{"formula": "MgO", "sg": "P63/mmc", "xc": "r²SCAN", "atomic volume [Å^3/atom]": 9.3, "lab value": "MgO (Fm-3m): volume 9.28 Å³/atom (77 K, diffraction)"}